Calculated properties

Crystal; Symmetry; Case; Theory; Calculated widest gap in the density of states around EF [eV]; Calculated HOMO-LUMO gap [eV]; expt.
Hf₅S₂Se₈; P3m1; -; RPBE; 0.346; 0.346; HfS0.4Se1.6 (alloy, CdI2-type layered hexagonal, P-3m1): band gap = 1.35 eV (300 K, optical absorption)
MgCdSSe; P3m1; -; B3LYP; 3.225; 3.225; -
InGaAl₂O₆; R3; neutral In antisite on the Al site (site 2 of 2), 40-site supercell; HSE06@PBE; 4.793; 4.793; -
GeSi₂N₄; P2₁/m; C-for-N substitution (site 2 of 4), site fraction 1/16; DFT (LDA); 2.790; 0.407; -
SnHf₂SiO₈; Imm2; neutral Hf-site vacancy (site 2 of 2), 24-site supercell; DFT-r2SCAN; 2.101; 0.000; -
lithium barium fluoride (LiBaF₃); Pm-3m; neutral Ba-site vacancy, 40-site supercell; DFT-PBE; 7.159; 0.000; undoped LiBaF3 (Pm-3m): band gap = 9.8 eV
SnSi₂O₆; C2; -; r2SCANh; 4.924; 4.924; -
Sb₂SeTe₂; P1; neutral Te-site vacancy (site 1 of 4), 30-site supercell; PBE+D3; 0.288; 0.288; undoped Sb2SeTe2 (alloy, R-3m): band gap = 0.38 eV (4.2 K, infrared transmission)
SiGe; P3m1; Bi-for-Ge substitution (site 5 of 6), site fraction 1/18; rSCAN; 0.494; 0.000; Si0.5Ge0.5 (alloy, amorphous): optical gap = 1.43 eV (film, hydrogenated a-Si,Ge:H, about 50 at.% Ge, magnetron sputtered, Tauc plot)
HfGeZrTiO₈; C2; neutral interstitial Cu atom, 24-site supercell; DFT-r2SCAN; 1.366; 0.224; -
MgZnSe₂; P3m1; Ga-for-Mg substitution, 5.56% Ga doping; DFT-PBE; 1.471; 0.000; -
ferroelectric lithium tantalate; R3c; Mo-for-Ta substitution, site fraction 1/8; DFT-PBE; 2.452; 0.000; undoped LiTaO3 (near-stoichiometric ferroelectric LiTaO3, R3c): optical gap = 4.7 eV (UV-visible-NIR absorption)